{"compound": "Si-XII", "system": "ε_biax = +1% in the (0001) plane", "method": "PBE", "remark": "without LO-TO splitting", "maximum zone-center phonon frequency (no LO-TO splitting) [cm⁻¹]": 457, "experimental value": "unstrained Si (Fd-3m): highest zone-centre phonon 520.9 cm⁻¹ (Raman)"}